First-principles data

Task: estimate the TPSS result for Hf2TiCN2 [P3m1] (remark: doubtful: it includes the strain energy of another functional's geometry).
Answer: formation energy -1.60 eV per atom

Task: estimate the DFT-PBE result for RbF [F-43m].
Answer: formation energy -2.57 eV per atom
In experiments on RbF (Fm-3m), the formation enthalpy is -558 kJ/mol, or -2.89 eV/atom (298 K, thermochemical tables).

Task: estimate the optB88-vdW result for WNbS3Se [P3m1].
Answer: formation energy -1.05 eV per atom

Q: What does DFT (LDA) give for alpha-PbO2-type MgH2 (starting space group Pbcn) (remark: doubtful: it includes the strain energy of another functional's geometry)?
A: The formation energy is -0.31 eV per atom.
Measurements on MgH2 (P42/mnm) find a formation enthalpy of -75.3 kJ/mol (298.15 K).

Q: What does DFT-PBE give for AgLaTe2 [R-3m]?
A: The formation energy is -0.94 eV per atom.

Task: estimate the PET-MAD-S 1.6 (machine-learned potential) result for Hf2Zr3Ti3Si8 [Pmm2].
Answer: formation energy -0.52 eV per atom

Q: What does DFT-PBEsol give for LiLaHfTiO6 [F-43m]?
A: The formation energy is -3.16 eV per atom.

Q: What does PBE+D3(BJ) give for a sheet of PbHgBr4 (remark: doubtful: it includes the strain energy of another functional's geometry)?
A: The formation energy is -0.80 eV per atom.